Calculated properties

Cu3SbS4 [P-43m], -2.4% uniaxial strain along [111] / r2SCAN / average volume per atom: 19.2 Å³ per atom; vs experiment: unstrained Cu3SbS4 (I-42m): volume 19.49 Å³/atom (diffraction)
wurtzite indium antimonide [P63mc, No. 186] / r²SCAN+D4+SOC / average volume per atom: 34.8 Å³ per atom; vs experiment: InSb (F-43m): volume 34.12 Å³/atom (diffraction)
ZnTe (zinc telluride) [R3m, No. 160] / PET-MAD-S 1.6 (machine-learned potential) / average volume per atom: 28.5 Å³ per atom; vs experiment: ZnTe (F-43m): volume 28.22 Å³/atom (diffraction)
RbScTe2 [P63/mmc], +1.6% biaxial strain in the (0001) plane / MS2 / average volume per atom: 34.8 Å³ per atom
Zn2ScPd2 [C2/m, No. 12] / PBEsol / average volume per atom: 15.4 Å³ per atom
Ba3Pb2SnS6 [C2, No. 5] / PBEsol / average volume per atom: 28.5 Å³ per atom
OsO2 (osmium dioxide) [P42/mnm, No. 136] / r²SCAN+SOC / average volume per atom: 10.7 Å³ per atom; vs experiment: volume 10.75 Å³/atom (diffraction)
ordered Ge0.25Si0.75 [I-42d, No. 122], -1.5% uniaxial strain along [100] / PBEsol / average volume per atom: 20.5 Å³ per atom
Ag2IrNiCu2Al2 [P-4m2, No. 115] / PET-OMat-S (machine-learned potential) / average volume per atom: 14.0 Å³ per atom
MgCdSTe [P3m1, No. 156], -0.5% uniaxial strain along [0001] / optPBE-vdW / average volume per atom: 30.0 Å³ per atom
MgZnHfTiN4 [P2/m, No. 10] / PET-OMat-S (machine-learned potential) / average volume per atom: 10.7 Å³ per atom
NaCd2GaSe4 [Pmn21] / r2SCAN / average volume per atom: 28.0 Å³ per atom
InAl5As3P3 [P3m1, No. 156], -1% biaxial strain in the (0001) plane / PBEsol / average volume per atom: 22.1 Å³ per atom
Y2NBi [P4/nmm, No. 129], +2% biaxial strain in the (110) plane / r2SCAN / average volume per atom: 24.2 Å³ per atom
MgIn2 [C2/c] / PET-MAD-S 1.6 (machine-learned potential) (remark: doubtful) / average volume per atom: 23.7 Å³ per atom
Ba2Ir2CoRhB4 [C222] / BEEF-vdW / average volume per atom: 17.3 Å³ per atom